- hafnium tetrachloride (No. 13), +1% uniaxial strain along [001]: PET-OMAD-S+D3(BJ) (machine-learned potential) V/N 25.5 Å3/atom; vs experiment: unstrained HfCl4 (P2/c): volume = 27.35 Å³/atom (diffraction)
- AlGe2TaO6 (No. 225), at 7.5 GPa: PBE directionally averaged hole effective mass (harmonic mean) 0.407 m_0
- Hf8Al4CN3 (No. 164): SevenNet-l3i5 (machine-learned potential) elastic constant C44 70.42 GPa, isotropic Poisson ratio (VRH) 0.311, longitudinal wave velocity of the polycrystalline aggregate 4.742 km s⁻¹, transverse acoustic velocity vT in polycrystalline form 2.484 km s⁻¹, Debye temperature ΘD from the average sound velocity 326.3 K
- Pd2GeSi (P21/m), +1.2% biaxial strain in the (001) plane: PBEsol longest center-to-vertex distance in the Pd coordination polyhedron 3.016 Å, perpendicular strain ε⊥ along the (001) normal -1.238 %
- MnFe2Co (Immm): MACE-MPA-0 (machine-learned potential) incompressibility 145 GPa
- Zn2NBr, two-dimensional structure: PBEsol+SOC ionization energy 4.34 eV
- Sc3InAlN5 (R3m), -2% uniaxial strain along [1-100]: PBE lattice parameter a 3.136 Å, c 38.63 Å, D_calc 5.180 g cm⁻³, average nearest-neighbor distance 2.183 Å, minimum distance from Sc to its nearest neighbors 2.206 Å, longest center-to-vertex distance in the Sc coordination polyhedron 2.261 Å
- ruthenium cobalt iridium silicide (RuCoIr2Si8) (No. 10), +3% uniaxial strain along [010]: vdW-DF-cx near-Fermi-level density of states (DOS, window half-width ≈ 0.4 eV) 0.444 states/eV per atom
- PbFe2SnO6 (P4/mmm): PBE spin polarization near the Fermi level 2.90 %, maximum spin magnetic moment on a single atom 2.824 Bohr magnetons
- copper chromium disulfide (No. 166), -1% uniaxial strain along [0001]: PBEsol mean strain normal to the load axis 0.503 %
- Mg3FeSi2O8 (No. 26): SCAN calculated electronic band gap 1.37 eV
- CdZn2S3 (P3m1), -2.4% biaxial strain in the (0001) plane: LDA strain energy Es 10.47 meV/atom, mean in-plane normal stress in the tension-positive convention -3.499 GPa
- titanium carbide (Ti8C5) (No. 166), +0.5% biaxial strain in the (11-20) plane: r2SCAN+D3(BJ)-ATM calculated electronic band gap 0.00 eV
- TiSi3O8 (P-4m2), on the lattice of GeSi3O8: PBEsol (remark: doubtful) me* 2.11 m_0
- calcium fluoride (No. 225), +2% biaxial strain in the (001) plane: PBE frequency of the lowest Γ-point optical mode (negative values denote imaginary frequencies) 213.5 cm-1, average high-frequency dielectric constant 2.237, n_avg (long-wavelength limit, mean over directions) 1.496, birefringence (ne − no) -0.010; vs experiment: CaF2 (Fm-3m): size of the birefringence = 0.0025 (evaporated film, from columnar microstructure, optic axis normal to film); unstrained CaF2 (fluorite, Fm-3m): electronic permittivity = 2.045; unstrained CaF2 (fluorspar, Fm-3m): refractive index = 1.434 (at 589 nm)
- zinc-blende boron arsenide, +1.12% shear strain between [110] and [001]: r2SCAN (remark: doubtful) me* 0.29 m_0